First-principles data

Within PET-OMat-S (machine-learned potential), the (010) surface plane of Ba2SnBi2 in Immm (d_slab = 11.1 Å) is found to have a surface energy of 0.33 J/m². Mn3Ge in P63/mmc was studied in optB86b-vdW, where its density of states within about 0.4 eV of the Fermi level equals 1.246 states/eV per atom, its spin polarisation near the Fermi level equals 40.64 % and its largest spin moment on one atom equals 1.421 μB. Experiment gives it an ordered moment of 2 μB (hexagonal, for Mn, neutron diffraction). Within HISS, a neutral O vacancy (3-fold site) in a sheet of AgSeO3 (20-atom cell) (remark: doubtful) is found to have a work function of 6.77 eV. The (10-10) surface of MnIr3Al2 in P-3m1 (7.3 Å film) was studied in optB88-vdW, where its density of states within about 0.2 eV of the Fermi level equals 0.700 states/eV per atom, its spin polarisation near the Fermi level equals 12.47 % and its largest spin moment on one atom equals 3.203 μB. A two-dimensional (2D) nanosheet of SnPtO4 in C2/m (number of layers: 3) was studied in HSE06+D3, where its cleavage energy equals 0.40 J/m². Ba2SbSnP in P2_1/m was studied in HSE06, where its lattice constant a equals 7.655 Å, its lattice constant b equals 4.585 Å, its lattice constant c equals 11.46 Å, its density equals 4.795 g/cm³, its mean distance to the nearest neighbour equals 2.855 Å and its β of the conventional cell equals 109.9 °. NbRuRhAl in P4mm was studied in PBEsol, where its bulk modulus equals 228 GPa. Sc_Fe in FeB in Cmcm (site fraction 1/12) was studied in HSE06 (remark: doubtful: it includes the strain energy of another functional's geometry), where its substitution energy equals -0.43 eV. Within r²SCAN+SOC, the (110) surface plane of cubic Rb3Bi (d_slab = 12.6 Å) (remark: doubtful) is found to have a work function of 2.24 eV. Va_Sb^0 in In4GaP3Sb2 in I-4m2 (vs. pure elements, 30 atoms/cell) was studied in r2SCAN, where its formation energy equals 1.82 eV. Within HSE06, Y6BiO12 in R-3 is found to have a density of states within about 0.4 eV of the Fermi level of 0.469 states/eV per atom. Within r2SCAN, the (110) surface plane of Ag2GeS2Se in Cmc2_1 (d_slab = 18.0 Å) is found to have a surface energy of 0.29 J/m². Xe_i^0 in Y2NiF8 in C2/m (33-atom supercell) was studied in HSE06, where its calculated widest gap near the Fermi level equals 5.066 eV, its calculated gap between filled and empty levels equals 5.066 eV, its net spin moment of the cell equals 6 μB and its largest spin moment on one atom equals 1.792 μB. Within PBEsol, Pb_Ag (site 2 of 2) in Ag3NbSe2Te2 in Cmm2 (site fraction 1/12) (remark: doubtful: the moment doesn't fit the electron count, so bands are partly filled on this k-mesh) is found to have a net spin moment of the cell of 0.539 μB and a largest spin moment on one atom of 0.080 μB. The (110) surface plane of Zr4CrZn3 in P4/mmm (d_slab = 9.3 Å) was studied in HISS (remark: doubtful), where its work function equals 4.05 eV. Within r²SCAN+rVV10, Bi substituting for Sb in LaAuSb in P63/mmc (1 in 12) is found to have a substitution energy of 0.49 eV. Within r²SCAN+SOC, a neutral Sb-on-Si antisite in Y6Si2SbTe3 in P-1 (36-atom cell, from the pure elements) (remark: doubtful: it includes the strain energy of another functional's geometry) is found to have a formation energy of -0.91 eV. A (100)-cut slab of BaAu3Ge (about 12 Å thick, orientation given in the ordered crystal's axes, with silver in place of the outermost gold) was studied in vdW-DF2, where its density of states within about 0.2 eV of the Fermi level equals 0.512 states/eV per atom. Within PBEsol, Va_U^0 in Cs2UO4 in Cmmm (28-atom supercell) (remark: doubtful: a label or description may not fit the structure that was computed) is found to have a mean outward shift of the defect site's first shell of neighbours of 0.781 Å. Au8Zn2Sn in C2/m was studied in r²SCAN+SOC, where its density of states within about 0.4 eV of the Fermi level equals 0.262 states/eV per atom. Ga_Al in AlF3 in Pm-3m (site fraction 1/16) was studied in TM, where its calculated widest gap near the Fermi level equals 7.267 eV and its calculated gap between filled and empty levels equals 7.267 eV. In the lab, undoped AlF3 (R-3c) shows a band gap of 11.0 eV (approximate value). 4H-Ag was studied in r2SCAN, where its lattice constant a equals 2.902 Å and its lattice constant c equals 9.499 Å. Experiment gives it a = 2.886, c = 10 Å (diffraction). Within HSE06, a (10-11)-cut slab of MgSnP (about 8 Å thick, orientation given in the ordered crystal's axes, with lead in place of the outermost tin) is found to have a work function of 4.01 eV. NiPdSi in P-62m was studied in LDA, where its density of states within about 0.4 eV of the Fermi level equals 0.339 states/eV per atom. Within r2SCAN, Va_Nb^0 in NbV2Ga2 in C2/m (30-atom supercell) is found to have a mean outward shift of the defect site's first shell of neighbours of -0.055 Å and a largest shift of a host atom of 0.239 Å. The (110) surface plane of Nb2CN in Cmc2_1 (d_slab = 4.1 Å) was studied in MS-B86bl, where its work function equals 2.55 eV. Ge_As in InAl2As2Sb in I-4m2 (site fraction 1/10) was studied in HSE06 (remark: doubtful: it includes the strain energy of another functional's geometry), where its substitution energy equals 1.88 eV. Within rVV10, a two-dimensional (2D) nanosheet of HfZr3Se8 in R-3m (1L) is found to have an ionization energy of 5.73 eV. Cu_Co (6-fold site) in CaCu5-type YCo5 (10% Cu doping) was studied in LDA, where its density of states within about 0.4 eV of the Fermi level equals 1.409 states/eV per atom, its spin polarisation near the Fermi level equals -55.22 %, its net spin moment of the cell equals 11.39 μB and its largest spin moment on one atom equals 1.387 μB. Within r²SCAN+rVV10, the (010) surface plane of PdNiSn4 in P2_1/c (d_slab = 13.9 Å) (remark: doubtful: it includes the strain energy of another functional's geometry) is found to have a surface energy of 0.93 J/m². The (10-10) surface plane of Y2CuAl3 in P6_3/mmc (d_slab = 9.5 Å) was studied in PBEsol, where its surface energy equals 1.39 J/m². The (10-10) surface plane of Hf3Ir2RhAl3 in P-62m (d_slab = 12.4 Å) was studied in r2SCAN, where its work function equals 4.22 eV.